DFT results

Crystal & Space group & System & Functional & Volume [Å³/atom] & measured \\
\hline
Al2AsSb & P-4m2 & ε_biax = +1.5% in the (001) plane & DFT-PBEsol & 26 & - \\
Ni-Ru-Al compound Ni2RuAl3 & P-3m1 & - & DFT-PBEsol & 12 & - \\
MgGeSe3 & R-3 & - & DFT-PBEsol & 22 & - \\
Cs2GeCl6 & Fm-3m & - & PET-OMAD-S (machine-learned potential) & 30 & volume 29.56 Å³/atom (diffraction) \\
cubic antiperovskite PbSr3O & - & - & PBEsol+D3(BJ) & 26 & volume 27.32 Å³/atom (diffraction) \\
rock-salt PbSe & Fm-3m & - & DFT-PBEsol & 28 & volume 28.67 Å³/atom (298 K, diffraction) \\
CsCdH3 (cesium cadmium hydride) & Pm-3m & - & PBE+D3 & 16 & - \\
AlZrC2 (aluminum zirconium carbide) & R-3m & - & DFT (r2SCAN) & 12 & - \\